Formula, Symmetry, Case, observed, Theory, Remark, Result
MgMoN2, "P63/mmc, #194", "hafnium dopant on a molybdenum site (HfMo), 1 in 8", -, HSE, -, computed largest spacing between adjacent energy levels near the Fermi level 0.357 eV; computed energy gap between occupied and unoccupied states 0.000 eV
YbTaO4 (ytterbium orthotantalate), "P2/c, #13", "(010) facet, 16.0 Å film", -, HSE, 4f levels left out, computed minimum vertical band gap 5.858 eV
cubic Laves phase TaCr2, -, -, -, r²SCAN, -, density of states N(E) averaged over approximately EF ± 0.4 eV 0.971 states/eV per atom
CuGaSn2O6, R3, -, -, MACE-MPA-0 (machine-learned potential), -, average volume per atom 11.8 A^3/atom
B6P2AsSb3, P3m1, "neutral Sb vacancy (site 1 of 3), 48-atom cell", -, GGA-PBEsol, "doubtful: the moment doesn't fit the electron count, so bands are partly filled on this k-mesh", net spin magnetic moment per cell 0.625 μB; largest local magnetic moment (spin contribution) 0.213 μB
HC2N3, "Cmc21, #36", -, "a = 7.618, b = 4.483, c = 4.038 Å (powder, synchrotron X-ray diffraction, on the paper's own axes)", HSE, -, unit cell dimension a 7.604 Å; unit-cell edge length b 4.471 Å; c-axis length 4.018 Å; mass density 3.260 g/cc; average nearest-neighbor distance ⟨dNN⟩ 1.304 Å; shortest nearest-neighbor distance 1.020 Å
Hf3CoSi3, "C2/m, #12", "antimony dopant on a silicon site (SbSi) (next to 3 Co, 5 Hf and 1 Si), 8.33% Sb", -, DFT-LDA, "doubtful: the average over energy may be far from the value at the Fermi level itself, and can even change the other way", density of states N(E) averaged over approximately EF ± 0.4 eV 0.537 states/eV per atom
TaMo3, "P4/nmm, #129", "(101) facet, 9.2 Å film", -, HSE, doubtful: it includes the strain energy of another functional's geometry, surface energy γ 3.74 J/m2
BiGaO3, "R-3, #148", "(11-20) facet, 10.3 Å film", -, r2SCAN+D3(BJ)-ATM, -, electron affinity χ 3.13 eV
ordered ZnSe0.25Te0.75, "P3m1, #156", "aluminum dopant on a zinc site (AlZn) (site 2 of 4), 25% Al", -, HSE, -, computed largest spacing between adjacent energy levels near the Fermi level 0.454 eV; computed energy gap between occupied and unoccupied states 0.000 eV
In5GaP6, P3m1, "neutral In vacancy (site 3 of 5), 36-atom cell", -, GGA-PBEsol, doubtful, net spin magnetic moment per cell 0.149 μB; largest local magnetic moment (spin contribution) 0.049 μB
BaBePH, "P3m1, #156", "(11-20) facet, 6.0 Å film", -, vdW-DF3-opt1, -, E_vac − E_VBM 3.83 eV